Computed values

In experiments on unstrained MnBi (P63/mmc), the ordered moment is 3.5 μB (single crystal, for Mn, 300 K, single-crystal neutron diffraction). We ran DFT-r2SCAN on MnBi (P63/mmc) (+1.2% biaxial strain in the (0001) plane) and found that its DOS within ~0.2 eV of EF is 0.380 states/eV per atom, its average electron speed at the Fermi level is 5.919 10⁵ m/s, its spin polarization around the Fermi energy is -0.88 % and its maximum spin magnetic moment on a single atom is 3.794 μB. When PbGeCSe (P3m1) is calculated with DFT (LDA), the formation energy per atom is 0.39 eV/atom. When MgAg2In (Fm-3m) (uniaxial [111] strain of -1.5%) is calculated with DFT-PBEsol, the strain energy Es is 2.006 meV/atom and the uniaxial tensile stress (negative in compression) is -2.257 GPa. We ran DFT-PBE on Ti4CoSi (P4/mcc) and found that its formation energy per atom is -0.43 eV/atom. Experiment gives Si3N4 (Fd-3m) a band gap of 5.05 eV (γ, spinel, direct). We ran DFT (LDA) on cubic Si3N4 and found that its computed band gap is 3.20 eV. We ran DFT-PBEsol on CuGaOS (P3m1) and found that its DOS within ~0.2 eV of EF is 0.292 states/eV per atom and its average electron speed at the Fermi level is 3.834 10⁵ m/s. When an ultrathin sheet of TiS2 is calculated with DFT-r2SCAN, the EA is 5.76 eV. When BiSbSe3 (Cm) (at 1.5 GPa) is calculated with PET-OMat-S+D3(BJ) (machine-learned potential), the average volume per atom is 25.8 Å^3/atom. When MnBi2Se2Te2 (R3m) (-1% biaxial strain in the (0001) plane) is calculated with PBE+D3(BJ), the magnetic moment is 0.71 μ_B/atom. We ran revPBE on an ultrathin sheet of HAlO2 (uniaxial ΔL/L0 = -1.2% along the in-plane direction orthogonal to a shortest lattice vector) and found that its harmonic mean of the directional hole effective masses is 0.794 m_0, its strain energy Es is 0.933 meV/atom and its uniaxial membrane stress (negative in compression) is -1.920 N/m. We ran DFT-PBEsol on La2RuAl8 (P4/mmm) and found that its DOS within ~0.4 eV of EF is 0.374 states/eV per atom. When antiperovskite Ca3SnO (+3.6% shear deformation between [001] and [110]) is calculated with SevenNet-l3i5 (machine-learned potential), the strain energy Es is 3.284 meV/atom and the shear stress τ is 1.284 GPa. Experiment gives Cu (Fm-3m) a bulk modulus of 140 GPa (fcc). We ran DFT (LDA) on Cu (Fm-3m) and found that its bulk elastic modulus is 201 GPa. We ran DFT-r2SCAN on K3TaBi2O9 (P4/mmm) (in the K3TaNb2O9 lattice) and found that its average nearest-neighbor distance ⟨dNN⟩ is 2.146 Å and its average distance from the Bi site to its 6 nearest neighbors is 2.011 Å. We ran DFT-PBEsol on ordered In0.8Al0.2P (R3m) (uniaxial [0001] strain of -2%) and found that its unit-cell parameter a is 4.118 Å, its c lattice constant is 49.22 Å, its volumetric mass density is 4.418 g/cm3, its average nearest-neighbor distance ⟨dNN⟩ is 2.477 Å, its shortest center-to-vertex distance in the P coordination polyhedron is 2.339 Å and its longest center-to-vertex distance in the P coordination polyhedron is 2.537 Å. We ran EAM (force field) on purple plague (AuAl2) (Fm-3m) (uniaxial [001] strain of -0.75%) (remark: without LO-TO splitting) and found that its maximum zone-center phonon frequency (no LO-TO splitting) is 194 1/cm. When ScInO3 (R3c) is calculated with DFT-r2SCAN, the volumetric mass density is 5.601 g/cm3, the average nearest-neighbor distance ⟨dNN⟩ is 2.084 Å, the unit-cell parameter a is 5.425 Å, the c lattice constant is 14.50 Å and the average distance from the In site to its 6 nearest neighbors is 2.202 Å. When Ga2BAl3N6 (P31m) is calculated with revPBE, the electron band mass is 0.29 m_0. Experimentally, unstrained TaNi3 (Pmmn) has a volume of 12.34 Å³/atom (diffraction). We ran EAM (force field) on D0a TaNi3 (uniaxial [010] strain of -1.2%) and found that its average volume per atom is 11.9 Å^3/atom. We ran HSE06@PBE on ordered Sn0.5GeSi1.5N4 (C2) (+2% biaxial strain parallel to (001), zero out-of-plane strain) and found that its computed band gap is 3.43 eV. When Ag11CuSn4 (Fmm2) (+3% (010) biaxial strain) is calculated with DFT-PBEsol, the DOS within ~0.4 eV of EF is 0.263 states/eV per atom. We ran MACE-MPA-0 (machine-learned potential) on CoAgSn8 (C222) (remark: without LO-TO splitting) and found that its maximum zone-center phonon frequency (no LO-TO splitting) is 179 1/cm. We ran SevenNet-0 (machine-learned potential) on YSc6InN8 (C2/m) and found that its average volume per atom is 12.1 Å^3/atom. When In2GaN3 (P3m1) is calculated with DFT-r2SCAN, the unit-cell parameter a is 3.420 Å, the c lattice constant is 8.430 Å, the volumetric mass density is 6.638 g/cm3 and the average nearest-neighbor distance ⟨dNN⟩ is 2.050 Å.